Calculations on NiFe (#166) with EAM (force field) yield a mean atomic volume of 11 Å3/atom. When NiFe (P4/mmm) is measured, the volume is 11.49 Å³/atom (diffraction). With DFT-PBE, we obtain for CsCl-type AlCo a mean atomic volume of 12 Å3/atom.